HSEsol predicts that TaIrAl [Imma, no. 74] (remark: without LO-TO splitting) has a top zone-centre optical mode of 555 cm^-1.

r²SCAN gives TlCu2InCl6 [R-3, no. 148] (remark: without LO-TO splitting) a top zone-centre optical mode of 278 cm^-1.

r2SCAN+D3(BJ)-ATM predicts that NaCa2TaO5 [Immm, no. 71] (remark: without LO-TO splitting) has a top zone-centre optical mode of 762 cm^-1.

PBEsol gives Rb2AgBr3Cl [Amm2, no. 38] (remark: without LO-TO splitting) a top zone-centre optical mode of 244 cm^-1.

PBEsol predicts that Li2TlPO4 [I-42m, no. 121] (remark: without LO-TO splitting) has a top zone-centre optical mode of 960 cm^-1.

PBEsol gives LaMgSi [I4_1md, no. 109] (remark: without LO-TO splitting) a top zone-centre optical mode of 381 cm^-1.

optPBE-vdW predicts that SiP [R-3m, no. 166] (under 1.5 GPa) (remark: without LO-TO splitting) has a top zone-centre optical mode of 546 cm^-1. Measurements on SiP (Cmc21) at ambient pressure find a highest zone-centre phonon of 554 cm⁻¹ (polarised Raman).

PET-OMat-S (machine-learned potential) gives B6NP5 [Pmm2, no. 25] (remark: without LO-TO splitting) a top zone-centre optical mode of 898 cm^-1.